Computed values

orthorhombic ordered Ta0.5Nb0.5VSi2 (Pmmm)
functional: PET-MAD-S 1.6 (machine-learned potential)
energy of formation: -0.24 eV/atom

monoclinic Sc2YGa3N6 (Pm)
functional: DFT (PBEsol)
energy of formation: -1.03 eV/atom

tetragonal ordered Hf0.5Ti0.5O2 (I-4m2)
functional: DFT (PBEsol)
energy of formation: -3.38 eV/atom
expt.: HfTiO4 (orthorhombic alpha-PbO2 type, disordered, Pbcn): formation enthalpy -2034 kJ/mol (powder, 298 K, oxide-melt solution calorimetry with tabulated oxide enthalpies)

cubic PdRu3 (Pm-3m)
functional: DFT (PBEsol)
energy of formation: 0.23 eV/atom

monoclinic Cu3TaAs2I2 (Cm)
functional: PET-OMat-S (machine-learned potential)
energy of formation: -0.03 eV/atom

orthorhombic Ni2GeO4F2 (Pnma)
functional: r2SCAN+rVV10
remark: doubtful: it includes the strain energy of another functional's geometry
energy of formation: -1.61 eV/atom

tetragonal W6PtAl (P-4m2)
functional: PET-OMat-S (machine-learned potential)
energy of formation: -0.01 eV/atom

tetragonal AuTlO2 (P4mm)
functional: DFT-LDA
remark: doubtful: it includes the strain energy of another functional's geometry
energy of formation: -0.30 eV/atom

ferruccite (sodium tetrafluoroborate)
functional: AM05
remark: doubtful: it includes the strain energy of another functional's geometry
energy of formation: -2.96 eV/atom
expt.: formation enthalpy -1844.7 kJ/mol (298 K)

orthorhombic Pt3Cd3SnSb (Pmm2)
functional: DFT (r2SCAN)
remark: doubtful: it includes the strain energy of another functional's geometry
energy of formation: -0.20 eV/atom

orthorhombic Cd2SnCuO4 (Pmm2)
functional: DFT (PBEsol)
remark: doubtful: it includes the strain energy of another functional's geometry
energy of formation: -0.90 eV/atom

monoclinic Ge2Bi2Te5 (Cm)
functional: DFT (PBEsol)
energy of formation: -0.10 eV/atom
expt.: Ge2Bi2Te5 (P-3m1): formation enthalpy -210 kJ/mol (powder, 298 K, EMF of concentration cells)